Relaxed structures from a DFT study of interstitial Pt in SrBi2Ta2O9 (Cmc21)

They can include metastable forms and reference structures, such as a clean host or a free molecule. Learned potentials proposed many of the starting structures, and made any amorphous part.

A periodic cell (Bi16O72PtSr8Ta16, charge +3, atomic moments summing to 0.9 μB), relaxed in r2SCAN with forces of up to 0.18 eV/Å left:
113
Lattice="0 0 -11.1166 0 11.1055 -5.5583 12.5713 -2.7764 0" pbc="T T T"
O 10.433 8.364 -15.484
O 1.734 8.348 -15.399
O 6.312 8.431 -15.204
O 12.569 3.925 -14.073
O 8.608 4.529 -14.07
O 3.981 7.318 -14.084
Ta 10.471 4.168 -13.993
Sr 12.549 6.926 -14.002
Ta 2.133 6.954 -14.003
Bi 5.107 9.712 -13.729
Bi 5.081 4.062 -13.624
Bi 7.634 6.724 -13.644
O 10.481 2.71 -12.69
O 2.134 5.502 -12.662
O 10.488 8.274 -12.698
O 1.779 2.719 -12.625
O 10.862 5.52 -12.624
O 1.699 8.27 -12.618
O 6.452 8.377 -12.537
O 6.286 5.535 -12.414
O 6.279 2.746 -12.299
O 8.593 6.572 -11.354
O 3.98 9.385 -11.429
O 8.587 1.023 -11.315
Ta 1.973 4.078 -11.302
O 0.036 4.414 -11.266
Ta 2.076 9.688 -11.263
Sr 12.537 -1.449 -11.232
Ta 10.423 1.364 -11.22
Sr 12.545 4.182 -11.232
Ta 10.428 6.923 -11.227
Bi 5.122 7.47 -11.165
O 0.028 9.914 -11.24
O 3.974 3.906 -11.073
Bi 7.566 -1.243 -10.821
Bi 7.47 4.33 -10.805
Bi 5.033 1.609 -10.727
O 10.88 0.024 -9.864
O 2.182 0.061 -9.915
O 1.683 2.767 -9.864
O 10.467 2.811 -9.916
O 10.836 5.576 -9.852
O 10.462 8.373 -9.912
O 2.107 5.511 -9.834
O 1.807 8.335 -9.843
Pt 4.125 5.428 -9.679
O 6.16 5.654 -9.66
O 6.289 8.48 -9.666
O 6.295 0.081 -9.585
O 6.32 2.843 -9.495
O 8.624 -0.991 -8.559
O 0.009 6.716 -8.56
Ta 10.469 -1.381 -8.455
O 0.008 1.127 -8.529
O 3.957 1.775 -8.457
Ta 10.414 4.187 -8.457
O 8.579 4.533 -8.546
Ta 2.052 1.414 -8.432
Sr 12.55 1.401 -8.437
Ta 1.975 7.002 -8.361
Sr 12.535 6.972 -8.45
O 3.946 7.072 -8.437
Bi 7.639 1.18 -7.982
Bi 7.483 6.712 -7.978
Bi 5.067 9.562 -7.99
Bi 5.017 3.743 -7.771
O 2.074 -0.069 -7.159
O 10.486 2.721 -7.151
O 10.878 -0.037 -7.079
O 1.671 2.746 -7.067
O 1.993 5.512 -7.087
O 10.88 5.504 -7.079
O 10.502 8.275 -7.143
O 1.681 8.314 -7.05
O 6.312 -0.081 -6.809
O 6.249 5.385 -6.789
O 6.304 8.227 -6.82
O 6.401 2.608 -6.65
O 8.623 1.001 -5.777
O 3.937 3.75 -5.805
O 8.6 6.565 -5.843
O 3.955 9.305 -5.785
Sr 12.545 -1.423 -5.652
Ta 10.479 1.378 -5.671
O 12.564 1.607 -5.665
Ta 10.455 6.915 -5.68
O 0.012 9.932 -5.681
Ta 2.051 4.15 -5.649
Sr 12.542 4.161 -5.608
Ta 2.112 9.733 -5.628
Bi 7.637 -1.153 -5.206
Bi 7.564 4.299 -5.209
Bi 4.995 7.135 -5.225
Bi 5.031 1.466 -5.117
O 2.15 0.034 -4.387
O 10.444 2.815 -4.356
O 10.848 0.016 -4.299
O 1.716 2.789 -4.286
O 2.139 5.568 -4.324
O 10.818 5.575 -4.293
O 6.313 0.094 -3.977
O 6.295 2.876 -3.963
O 6.267 5.61 -4.017
O 8.62 -0.982 -2.951
O 3.974 1.719 -3.005
Ta 10.465 -1.368 -2.884
O 0.024 1.167 -2.946
Ta 2.121 1.339 -2.933
Sr 12.544 1.391 -2.919
Bi 7.545 1.244 -2.393
O 2.106 -0.077 -1.594
O 10.886 -0.024 -1.503
O 6.253 -0.086 -1.23

A periodic cell (Bi36O162PtSr18Ta36, charge +3, atomic moments summing to 0.9 μB), relaxed in r2SCAN:
253
Lattice="12.5713 8.3291 0 12.5713 -8.3291 0 0 0 -16.6749" pbc="T T T"
Bi 7.542 -1.221 -16.31
Bi 5.003 1.566 -16.298
Bi 7.566 4.296 -16.304
Bi 17.572 4.338 -16.311
Bi 17.592 -1.326 -16.199
Bi 20.112 1.517 -16.246
O 10.421 -2.712 -15.517
O 14.666 -2.702 -15.516
O 2.137 0.089 -15.506
O 22.99 0.065 -15.518
O 10.443 2.85 -15.515
O 14.7 2.827 -15.488
O 10.813 -5.507 -15.408
O 14.252 -5.502 -15.395
O 10.846 0.043 -15.405
O 14.272 0.035 -15.389
O 10.874 5.601 -15.395
O 14.272 5.605 -15.404
O 6.293 -2.686 -15.142
O 18.873 -2.723 -15.087
O 6.264 0.09 -15.129
O 18.85 0.068 -15.072
O 6.289 2.851 -15.102
O 18.831 2.862 -15.111
O 12.552 -7.187 -14.104
O 12.554 -1.633 -14.079
O 16.52 -1.051 -14.088
O 8.599 -1.01 -14.118
O 21.171 1.741 -14.085
O 3.935 1.789 -14.091
O 12.578 3.918 -14.085
O 8.62 4.543 -14.091
O 16.522 4.552 -14.13
Ta 14.66 -6.919 -14.007
Sr 12.537 -4.158 -14.005
Ta 10.45 -1.379 -14.013
Ta 14.652 -1.385 -14.003
Sr 12.558 1.391 -13.978
Ta 23.034 1.392 -14.009
Ta 10.468 4.179 -14.006
Ta 14.672 4.178 -14.004
Sr 12.568 6.946 -13.982
Bi 7.537 -4.337 -13.559
Bi 5.034 -1.552 -13.559
Bi 7.536 1.226 -13.56
Bi 17.605 -4.334 -13.532
Bi 20.14 -1.575 -13.49
Bi 17.592 1.207 -13.512
O 10.439 -2.854 -12.734
O 14.67 -2.869 -12.739
O 2.099 -0.068 -12.733
O 23.032 -0.084 -12.731
O 10.464 2.698 -12.734
O 14.694 2.716 -12.709
O 10.859 -5.607 -12.624
O 14.23 -5.609 -12.621
O 10.851 -0.054 -12.623
O 14.271 -0.054 -12.618
O 10.876 5.497 -12.617
O 14.277 5.508 -12.621
O 6.299 -2.875 -12.383
O 6.281 -0.091 -12.355
O 18.843 -2.866 -12.314
O 18.886 -0.079 -12.306
O 6.307 2.693 -12.336
O 18.843 2.688 -12.344
O 8.61 -4.554 -11.319
O 16.507 -4.588 -11.343
Ta 14.649 -4.202 -11.257
O 12.564 -3.924 -11.295
O 3.961 -1.764 -11.333
O 21.192 -1.78 -11.327
O 8.613 1.015 -11.326
O 16.525 0.997 -11.317
O 12.57 1.632 -11.291
O 12.572 7.17 -11.281
Sr 12.555 -6.963 -11.207
Ta 10.462 -4.18 -11.232
Ta 2.108 -1.397 -11.233
Sr 12.555 -1.397 -11.22
Ta 10.466 1.382 -11.236
Ta 14.675 1.374 -11.226
Sr 12.585 4.157 -11.205
Ta 10.477 6.922 -11.227
Bi 7.603 -1.183 -10.833
Bi 5.014 1.618 -10.794
Bi 20.126 1.558 -10.821
Bi 17.612 4.37 -10.798
Bi 17.598 -1.216 -10.749
Bi 7.552 4.356 -10.738
O 14.698 -2.712 -9.978
O 2.119 0.07 -9.951
O 23.015 0.069 -9.952
O 10.457 -2.702 -9.949
O 10.879 0.049 -9.856
O 10.448 2.845 -9.94
O 14.687 2.827 -9.918
O 10.862 -5.505 -9.845
O 14.265 -5.503 -9.845
O 14.268 0.042 -9.843
O 10.869 5.597 -9.839
O 14.303 5.592 -9.841
O 6.316 -2.637 -9.658
O 6.314 0.105 -9.589
O 18.851 2.851 -9.588
O 18.846 -2.678 -9.54
O 18.878 0.111 -9.55
O 6.292 2.867 -9.548
O 8.633 -0.961 -8.58
O 16.525 -1.012 -8.58
O 3.956 1.765 -8.55
O 12.563 -7.182 -8.535
Ta 10.486 -6.934 -8.453
Ta 14.673 -6.915 -8.457
O 12.586 -1.613 -8.508
Ta 10.462 -1.361 -8.46
Ta 14.689 -1.427 -8.511
Sr 12.553 1.412 -8.495
O 21.198 1.792 -8.538
O 12.571 3.936 -8.505
Ta 10.475 4.186 -8.451
O 16.557 4.539 -8.508
O 8.619 4.567 -8.517
Sr 12.558 -4.153 -8.433
Ta 14.711 4.189 -8.447
Sr 12.582 6.946 -8.441
Bi 5.129 -1.352 -8.216
Bi 7.665 -4.388 -8.079
Bi 17.666 1.289 -8.077
Bi 17.571 -4.314 -7.966
Bi 20.099 -1.55 -7.968
Bi 7.552 1.306 -8.02
O 10.465 -2.83 -7.172
O 14.689 -2.85 -7.182
O 2.09 -0.061 -7.174
O 23.052 -0.072 -7.165
O 10.484 2.715 -7.159
O 10.876 -5.595 -7.072
O 14.266 -5.6 -7.07
O 14.334 -0.06 -7.069
O 10.877 -0.02 -7.062
O 14.702 2.722 -7.13
O 10.87 5.519 -7.059
O 14.287 5.503 -7.056
O 6.454 -2.678 -6.99
O 18.865 2.771 -6.866
O 18.8 -2.813 -6.753
O 6.274 0.009 -6.836
O 18.844 -0.025 -6.755
O 6.318 2.759 -6.771
O 8.608 -4.546 -5.836
O 16.519 -4.548 -5.796
O 3.976 -1.702 -5.839
O 21.169 -1.738 -5.773
O 8.59 1.081 -5.754
Sr 12.563 -6.947 -5.652
Ta 10.45 -4.183 -5.681
Ta 14.664 -4.18 -5.672
O 12.575 -3.932 -5.736
Ta 2.078 -1.377 -5.687
Sr 12.535 -1.447 -5.678
Ta 23.007 -1.405 -5.676
Ta 14.546 1.298 -5.749
Ta 10.43 1.382 -5.676
O 12.604 1.656 -5.723
Sr 12.556 4.192 -5.685
O 12.602 7.15 -5.707
Bi 17.681 4.727 -5.643
O 16.547 1.153 -5.536
Bi 17.622 -1.223 -5.171
Bi 7.591 -1.12 -5.216
Bi 20.048 1.539 -5.227
Bi 5.007 1.577 -5.205
Bi 7.489 4.316 -5.229
O 10.448 -2.704 -4.404
O 14.712 -2.706 -4.392
O 2.122 0.066 -4.39
O 23.043 0.065 -4.397
O 10.48 2.843 -4.385
O 10.844 -5.503 -4.293
O 14.278 -5.506 -4.287
O 14.245 0.01 -4.302
O 10.875 0.051 -4.307
O 14.683 2.764 -4.311
O 10.845 5.597 -4.281
O 14.362 5.582 -4.278
O 6.285 -2.623 -4.132
Pt 16.702 2.664 -4.145
O 18.736 2.856 -4.091
O 18.817 -2.704 -3.993
O 6.257 0.112 -4.008
O 6.289 2.868 -3.998
O 18.884 0.058 -3.947
O 12.563 -7.164 -2.972
O 12.561 -1.642 -2.97
O 8.612 -0.989 -3.039
O 3.947 1.761 -3.009
O 21.166 1.765 -3.034
O 12.588 3.924 -3.017
Ta 14.666 -6.925 -2.891
Sr 12.553 -4.178 -2.878
Ta 10.451 -1.379 -2.903
Ta 14.619 -1.39 -2.889
O 16.507 -0.993 -2.905
Sr 12.544 1.386 -2.868
Ta 23.013 1.4 -2.905
Ta 10.439 4.178 -2.893
O 16.523 4.297 -2.905
O 8.6 4.51 -2.944
Sr 12.546 6.995 -2.891
Ta 14.549 4.223 -2.814
Bi 7.493 -4.425 -2.386
Bi 17.582 -4.355 -2.402
Bi 20.161 -1.656 -2.39
Bi 5.074 -1.554 -2.437
Bi 7.516 1.233 -2.427
Bi 17.586 0.95 -2.213
O 14.648 -2.86 -1.614
O 10.439 -2.842 -1.625
O 2.1 -0.075 -1.615
O 23.013 -0.081 -1.624
O 10.503 2.705 -1.612
O 14.575 2.723 -1.56
O 10.846 -5.609 -1.516
O 14.271 -5.606 -1.5
O 10.857 -0.049 -1.513
O 14.233 -0.047 -1.513
O 10.912 5.492 -1.52
O 14.246 5.53 -1.49
O 6.291 -2.903 -1.252
O 6.263 -0.125 -1.253
O 18.862 -2.941 -1.205
O 6.27 2.647 -1.211
O 18.812 2.579 -1.218
O 18.937 -0.226 -1.097
O 8.588 -4.55 -0.295
O 16.49 0.961 -0.259
O 16.51 -4.542 -0.195
O 12.537 -3.942 -0.181
O 3.94 -1.78 -0.234
O 21.219 -1.848 -0.237
O 8.597 1.019 -0.218
O 12.568 7.195 -0.168
Sr 12.547 -6.937 -0.102
Ta 10.447 -4.181 -0.128
Ta 14.658 -4.182 -0.111
Ta 2.105 -1.366 -0.087
Sr 12.545 -1.414 -0.089
Ta 10.441 1.367 -0.112
Ta 14.604 1.371 -0.1
O 12.564 1.602 -0.136
Ta 10.485 6.925 -0.117
Sr 12.544 4.144 -0.045

A periodic cell (Bi16O72PtSr8Ta16, charge +5, atomic moments summing to 0.9 μB), relaxed in r2SCAN with forces of up to 0.21 eV/Å left:
113
Lattice="0 0 -11.1166 0 11.1055 -5.5583 12.5713 -2.7764 0" pbc="T T T"
O 10.52 8.369 -15.457
O 1.802 8.354 -15.407
O 6.276 8.358 -15.039
O 8.544 4.552 -14.074
Ta 1.909 7.012 -14.081
Ta 10.358 4.186 -13.983
O 0.029 6.666 -14.014
Sr 12.519 6.981 -14.009
O 3.986 7.157 -13.737
Bi 7.489 6.757 -13.582
Bi 5.052 9.521 -13.492
O 10.408 2.726 -12.675
O 1.699 8.332 -12.651
O 10.469 8.284 -12.686
O 1.89 2.778 -12.606
O 10.868 5.516 -12.634
O 2.151 5.624 -12.55
O 6.246 2.664 -12.444
O 6.139 5.45 -12.444
Pt 4.137 5.747 -12.358
O 6.303 8.217 -12.225
O 0.006 4.385 -11.388
O 8.597 6.556 -11.364
O 0.036 9.956 -11.303
Sr 12.54 -1.461 -11.219
O 8.577 0.987 -11.228
Ta 10.405 1.355 -11.209
Sr 12.519 4.158 -11.205
Ta 10.423 6.922 -11.235
O 3.967 9.207 -11.196
Ta 2.017 9.676 -11.2
Ta 1.887 4.086 -11.126
O 3.96 4.23 -11.126
Bi 7.458 4.383 -10.779
Bi 7.575 -1.242 -10.675
Bi 5.077 1.503 -10.728
Bi 5.086 7.438 -10.539
O 2.109 0.049 -9.898
O 10.54 2.806 -9.902
O 10.867 5.578 -9.858
O 10.49 8.359 -9.895
O 10.921 0.029 -9.847
O 1.674 2.763 -9.824
O 1.919 5.532 -9.823
O 1.657 8.329 -9.848
O 6.29 2.897 -9.597
O 6.243 5.806 -9.644
O 6.248 0.073 -9.527
O 6.413 8.539 -9.403
O 3.939 7.288 -8.736
O 8.628 -1.011 -8.566
O 3.959 1.81 -8.55
O 8.561 4.533 -8.628
Ta 10.409 4.193 -8.463
Ta 10.489 -1.362 -8.43
O 0.042 1.143 -8.421
Ta 2.11 1.354 -8.376
Sr 12.538 1.413 -8.356
O -0.001 6.752 -8.4
Ta 2.02 6.947 -8.429
Sr 12.537 6.954 -8.417
Bi 7.605 1.23 -7.998
Bi 4.962 3.929 -7.987
Bi 7.571 6.829 -7.97
Bi 5.03 9.686 -7.854
O 2.263 -0.08 -7.103
O 10.852 -0.023 -7.059
O 10.415 2.743 -7.133
O 2.166 5.533 -7.083
O 10.78 5.524 -7.074
O 1.796 8.305 -7.062
O 10.493 8.277 -7.115
O 1.74 2.747 -7.042
O 6.316 -0.114 -6.788
O 6.314 2.67 -6.843
O 6.259 5.504 -6.811
O 6.28 8.225 -6.743
O 8.614 0.998 -5.771
O 3.999 9.407 -5.753
Ta 10.479 1.398 -5.656
O 3.989 3.767 -5.734
Ta 2.139 4.151 -5.657
Sr 12.52 4.183 -5.717
O 0 4.419 -5.716
O 8.594 6.597 -5.724
Ta 2.138 9.768 -5.699
O 0.029 9.884 -5.723
Sr 12.546 -1.383 -5.65
Ta 10.459 6.919 -5.647
Bi 5.103 1.39 -5.374
Bi 7.595 4.37 -5.344
Bi 5.09 7.06 -5.296
Bi 7.706 -1.128 -5.16
O 2.09 0.033 -4.348
O 10.846 0.018 -4.29
O 1.701 2.816 -4.274
O 10.465 2.824 -4.324
O 2.163 5.565 -4.269
O 10.855 5.551 -4.277
O 6.438 2.743 -4.182
O 6.272 5.562 -4.078
O 6.329 0.099 -4.005
O 4.001 1.717 -3.107
O 8.625 -1.006 -2.961
Ta 10.479 -1.382 -2.87
O 0.039 1.208 -2.878
Ta 2.105 1.411 -2.93
Sr 12.524 1.353 -2.916
Bi 5.101 3.666 -2.857
Bi 7.605 1.185 -2.411
O 2.155 -0.026 -1.583
O 10.833 -0.029 -1.491
O 6.3 -0.067 -1.165

A periodic cell (Bi16O72PtSr8Ta16, charge +5, net moment 1 μB), relaxed in HSE06 with forces of up to 0.14 eV/Å left:
113
Lattice="0 0 -11.1166 0 11.1055 -5.5583 12.5713 -2.7764 0" pbc="T T T"
O 10.423 8.493 -15.552
O 1.693 8.386 -15.418
O 6.314 8.362 -15.067
O 3.935 7.344 -14.168
O 8.614 4.483 -14.094
O 0.017 6.757 -14.082
Ta 10.465 4.194 -14.026
Ta 2.093 6.981 -13.983
Sr 0.023 9.729 -14.006
Bi 7.424 6.673 -13.513
Bi 5.092 9.526 -13.542
O 10.526 2.683 -12.777
O 10.43 8.257 -12.784
O 2.118 5.531 -12.705
O 1.838 2.784 -12.623
O 10.811 5.48 -12.607
O 1.729 8.325 -12.611
O 5.991 2.769 -12.48
O 5.945 5.466 -12.499
O 6.282 8.219 -12.301
O 8.649 1.012 -11.373
Ta 10.456 1.34 -11.293
O 8.638 6.467 -11.298
Ta 10.555 7.052 -11.282
O 12.489 7.144 -11.254
Sr 0.072 1.415 -11.201
O 4.061 3.968 -11.215
Ta 2.087 4.213 -11.193
O 0.103 4.428 -11.232
Sr 0.006 6.965 -11.243
O 3.952 9.41 -11.212
Ta 2.114 9.716 -11.201
Pt 6.011 4.136 -11.066
Bi 7.538 -1.281 -10.703
Bi 4.908 7.303 -10.729
Bi 4.818 1.184 -10.565
Bi 8.674 4.461 -10.611
O 10.266 3.032 -10.135
O 10.436 8.463 -9.979
O 2.068 0.05 -9.937
O 10.693 5.567 -9.896
O 2.135 5.659 -9.913
O 10.883 0.17 -9.811
O 1.812 2.82 -9.846
O 1.666 8.381 -9.849
O 6.053 2.742 -9.729
O 5.973 5.464 -9.689
O 6.214 -0.042 -9.517
O 6.263 8.434 -9.546
O 12.56 -1.598 -8.565
O 12.518 3.918 -8.614
O 8.669 4.54 -8.553
Ta 10.496 -1.301 -8.455
O 8.652 -0.94 -8.549
O 3.945 1.519 -8.52
O 3.934 7.394 -8.503
Ta 2.06 1.386 -8.421
Sr 0.08 4.159 -8.416
Ta 2.127 6.999 -8.438
Sr 0.015 9.794 -8.426
Ta 10.639 4.186 -8.307
Bi 7.655 1.145 -7.864
Bi 5.039 9.537 -7.894
Bi 5.025 3.951 -7.801
Bi 7.565 6.79 -7.77
O 10.5 2.643 -7.252
O 2.049 5.546 -7.161
O 10.468 8.251 -7.231
O 1.978 -0.056 -7.112
O 1.74 2.747 -7.08
O 1.631 8.316 -7.078
O 10.913 -0.066 -7.04
O 10.916 5.497 -7.025
O 6.311 2.614 -6.792
O 6.293 5.398 -6.792
O 6.356 -0.151 -6.747
O 6.312 8.248 -6.714
O 8.672 1.037 -5.858
O 8.643 6.619 -5.881
O 3.95 3.873 -5.848
O 0.019 4.408 -5.758
O 3.934 9.388 -5.752
Ta 2.073 4.192 -5.666
O 12.523 7.22 -5.726
Ta 2.086 9.704 -5.668
Sr 0.056 1.424 -5.63
Ta 10.519 1.372 -5.64
Sr 0.047 6.945 -5.564
Ta 10.514 7.011 -5.628
Bi 5.079 1.364 -5.275
Bi 7.53 4.267 -5.152
Bi 7.545 -1.291 -5.139
Bi 4.98 7.107 -5.106
O 10.499 2.894 -4.455
O 2.004 0.056 -4.364
O 2.108 5.621 -4.366
O 10.884 0.085 -4.268
O 1.728 2.855 -4.299
O 10.82 5.659 -4.27
O 6.205 2.849 -4.119
O 6.325 0.087 -4.016
O 6.249 5.595 -4.043
O 3.932 1.715 -3.127
Ta 10.486 -1.357 -2.879
O 8.658 -0.894 -2.922
O 0.006 1.225 -2.942
Ta 2.079 1.409 -2.884
Sr 0.05 4.21 -2.862
Bi 4.79 3.842 -2.823
Bi 7.522 1.143 -2.366
O 2.075 -0.033 -1.592
O 10.929 -0.035 -1.476
O 6.292 -0.1 -1.171

A periodic cell (Bi16O72PtSr8Ta16, charge +4), relaxed in HSE06 with forces of up to 0.11 eV/Å left:
113
Lattice="0 0 -11.1166 0 11.1055 -5.5583 12.5713 -2.7764 0" pbc="T T T"
O 10.448 8.352 -15.485
O 1.717 8.335 -15.429
O 6.254 8.49 -15.195
O 12.569 3.922 -14.094
O 8.632 4.534 -14.118
O 3.941 7.32 -14.128
Ta 10.489 4.165 -14.008
Ta 2.105 6.949 -14.011
Sr 12.539 6.925 -14.025
Bi 5.106 9.728 -13.7
Bi 7.607 6.694 -13.576
Bi 5.089 4.028 -13.534
O 10.502 2.726 -12.691
O 1.808 2.76 -12.655
O 10.866 5.53 -12.651
O 1.69 8.297 -12.654
O 10.508 8.289 -12.697
O 2.13 5.538 -12.636
O 6.32 8.288 -12.527
O 6.332 5.446 -12.411
O 6.243 2.676 -12.269
O 3.959 9.387 -11.432
Sr 12.535 -1.444 -11.257
O 8.623 1.019 -11.331
Ta 1.976 4.082 -11.303
Sr 12.544 4.188 -11.257
O 0.062 4.432 -11.254
O 8.619 6.551 -11.348
Ta 2.04 9.703 -11.275
O 0.04 9.918 -11.263
Ta 10.447 1.368 -11.228
Ta 10.441 6.926 -11.234
Bi 5.019 7.555 -11.101
O 3.986 3.914 -11.024
Bi 7.557 -1.233 -10.751
Bi 5.02 1.625 -10.682
Bi 7.492 4.361 -10.737
O 2.214 0.048 -9.887
O 10.897 0.012 -9.889
O 1.666 2.744 -9.903
O 10.488 2.799 -9.919
O 10.862 5.577 -9.88
O 1.829 8.314 -9.884
O 10.491 8.364 -9.913
O 2.192 5.461 -9.787
O 6.22 8.514 -9.684
O 6.307 0.115 -9.578
Pt 4.174 5.367 -9.612
O 6.171 5.637 -9.631
O 6.255 2.902 -9.456
O 8.65 -0.991 -8.566
O 8.63 4.534 -8.581
O 0.028 6.721 -8.623
Ta 10.482 -1.381 -8.464
O 0.025 1.116 -8.543
Sr 12.535 1.421 -8.466
Ta 10.449 4.192 -8.47
Sr 12.539 6.986 -8.461
Ta 2.01 1.433 -8.433
O 3.927 1.94 -8.438
Ta 1.967 7.014 -8.37
O 3.939 6.988 -8.43
Bi 7.66 1.14 -7.921
Bi 7.459 6.685 -7.926
Bi 5.042 9.526 -7.87
Bi 5.055 3.699 -7.781
O 2.1 -0.021 -7.139
O 10.898 -0.027 -7.108
O 10.537 2.74 -7.15
O 1.611 2.769 -7.099
O 10.912 5.52 -7.107
O 1.906 5.562 -7.068
O 1.688 8.348 -7.092
O 10.536 8.296 -7.144
O 6.239 5.273 -6.862
O 6.36 -0.146 -6.824
O 6.27 8.166 -6.803
O 6.334 2.563 -6.68
O 3.904 3.815 -6.025
O 8.624 6.549 -5.881
O 8.65 1 -5.81
O 3.927 9.303 -5.8
Sr 12.54 -1.412 -5.658
Ta 10.489 1.379 -5.68
Ta 2.011 4.167 -5.677
Ta 10.464 6.915 -5.691
O 0.021 9.944 -5.681
Sr 12.541 4.165 -5.63
O 0.001 4.375 -5.648
Ta 2.086 9.745 -5.62
Bi 7.623 -1.16 -5.135
Bi 7.536 4.298 -5.132
Bi 4.955 7.146 -5.128
Bi 5.02 1.455 -5.033
O 2.128 0.008 -4.363
O 10.455 2.803 -4.362
O 10.857 0.013 -4.322
O 1.777 2.781 -4.329
O 2.144 5.543 -4.317
O 10.833 5.568 -4.322
O 6.345 0.137 -3.992
O 6.231 2.923 -3.962
O 6.283 5.651 -4.019
O 8.647 -0.986 -2.973
O 0.038 1.197 -2.966
O 3.968 1.677 -3.005
Ta 10.484 -1.361 -2.891
Ta 2.11 1.338 -2.936
Sr 12.556 1.386 -2.938
Bi 7.545 1.205 -2.323
O 2.084 -0.035 -1.566
O 10.906 -0.007 -1.527
O 6.279 -0.142 -1.225

A periodic cell (Bi16O72PtSr8Ta16, charge +3, net moment 1 μB), relaxed in HSE06 with forces of up to 0.25 eV/Å left:
113
Lattice="0 0 -11.1166 0 11.1055 -5.5583 12.5713 -2.7764 0" pbc="T T T"
O 10.411 8.393 -15.497
O 1.7 8.376 -15.423
O 6.282 8.451 -15.098
O 0.008 6.746 -14.101
O 3.929 7.345 -14.143
Ta 10.485 4.197 -14.03
O 8.635 4.544 -14.014
Ta 2.092 6.975 -13.993
Sr 0.007 9.716 -14.031
Bi 7.481 6.737 -13.48
Bi 5.071 9.566 -13.526
O 1.644 2.742 -12.656
O 10.504 2.736 -12.708
O 2.073 5.516 -12.717
O 10.432 8.28 -12.736
O 10.889 5.518 -12.638
O 1.708 8.316 -12.626
O 6.063 5.512 -12.411
O 6.143 2.811 -12.329
O 6.274 8.253 -12.324
O 8.676 1.033 -11.369
O 3.838 3.69 -11.406
O 0.004 4.405 -11.306
O 8.686 6.48 -11.338
Ta 10.581 7.027 -11.25
O 12.541 7.221 -11.287
O 3.945 9.392 -11.257
Ta 10.54 1.346 -11.241
Sr 0.014 1.359 -11.215
Ta 2.055 4.162 -11.218
Sr 0.039 6.93 -11.245
Ta 2.103 9.729 -11.219
Pt 6.186 4.256 -10.934
Bi 8.802 4.354 -10.924
Bi 7.55 -1.21 -10.676
Bi 4.903 7.309 -10.728
Bi 4.871 1.363 -10.605
O 2.071 0.06 -9.956
O 10.904 0.018 -9.869
O 10.53 2.798 -9.927
O 2.108 5.622 -9.932
O 10.868 5.552 -9.93
O 1.665 8.377 -9.871
O 10.417 8.409 -9.939
O 1.667 2.812 -9.847
O 6.123 2.825 -9.624
O 6.013 5.595 -9.59
O 6.269 8.446 -9.559
O 6.251 0.064 -9.512
O 8.737 4.516 -8.767
O 8.641 -0.948 -8.562
O 3.91 1.649 -8.576
O 3.914 7.417 -8.554
O 12.549 -1.65 -8.52
Ta 10.48 -1.342 -8.455
O 12.567 3.934 -8.528
Ta 2.035 1.395 -8.442
Sr 0.018 4.176 -8.437
Ta 10.605 4.17 -8.366
Ta 2.106 6.976 -8.45
Sr 0.009 9.747 -8.427
Bi 7.59 1.198 -7.881
Bi 7.49 6.717 -7.906
Bi 5.037 9.536 -7.882
Bi 4.952 3.934 -7.79
O 2.052 -0.062 -7.153
O 2.108 5.517 -7.172
O 10.481 8.286 -7.177
O 10.891 -0.029 -7.083
O 1.706 2.746 -7.087
O 10.472 2.729 -7.144
O 10.889 5.528 -7.08
O 1.664 8.298 -7.08
O 6.33 -0.127 -6.755
O 6.265 2.611 -6.756
O 6.293 5.355 -6.784
O 6.286 8.192 -6.773
O 8.629 6.572 -5.899
O 8.653 1.021 -5.826
O 3.92 3.809 -5.796
O 0.007 4.42 -5.762
O 3.926 9.374 -5.78
Sr 0.032 1.426 -5.659
Ta 2.062 4.183 -5.663
Ta 10.459 6.967 -5.667
O 12.538 7.176 -5.725
Ta 2.073 9.704 -5.674
Ta 10.49 1.369 -5.649
Sr 0.022 6.954 -5.613
Bi 5.056 1.445 -5.182
Bi 7.537 -1.234 -5.138
Bi 7.491 4.316 -5.115
Bi 5.001 7.139 -5.1
O 2.072 0.07 -4.386
O 10.474 2.825 -4.37
O 2.103 5.619 -4.375
O 10.888 0.04 -4.306
O 1.693 2.839 -4.303
O 10.819 5.593 -4.318
O 6.328 0.119 -4.005
O 6.184 2.893 -4.035
O 6.29 5.683 -4.013
O 12.557 -1.628 -3.002
O 3.905 1.779 -3.003
Ta 10.486 -1.357 -2.879
O 8.652 -0.894 -2.939
Ta 2.033 1.408 -2.884
Sr 0.009 4.216 -2.885
Bi 4.798 3.83 -2.588
Bi 7.584 1.149 -2.313
O 2.058 -0.052 -1.612
O 10.927 -0.036 -1.524
O 6.304 -0.093 -1.175
